Calculations on SnSi7 in Pm, monoclinic with GFN1-xTB (tight binding) yield a mean atomic volume of 23.0 A^3/atom. With SevenNet-0 (machine-learned potential), we obtain for Sr2HfZrO6 in Fm-3m, cubic a wavenumber of the lowest-lying optical phonon at the Brillouin zone centre (negative if imaginary) of -159.9 cm^-1. With DFT (PBE), we obtain for AlLuO3 in P3m1, trigonal a mean atomic volume of 12.5 A^3/atom. Calculations on rock-salt InN with BLYP (remark: doubtful) yield a N(E) within ~0.2 eV of E_F of 0.089 states/eV per atom. Calculations on HfMoCN in Pm, monoclinic (+1.5% (001) biaxial strain) with DFT (PBEsol) yield a mean atomic volume of 11.9 A^3/atom. With DFT (PBEsol), we obtain for Sn2GeTe3 in P-3m1, trigonal (ε_biax = +2% in the (11-20) plane, all other strains zero) an average in-plane stress (σ_xx + σ_yy)/2 (tensile > 0) of 2.190 GPa. As measured, LaTiO3 (Pm-3m) has a volume of 12.05 Å³/atom (diffraction). Calculations on cubic LaTiO3 with SevenNet-l3i5 (machine-learned potential) yield a mean atomic volume of 12.4 A^3/atom. Calculations on CuAuGa2Se4 in I-4, tetragonal with r2SCAN meta-GGA yield a formation energy of -0.48 eV/atom.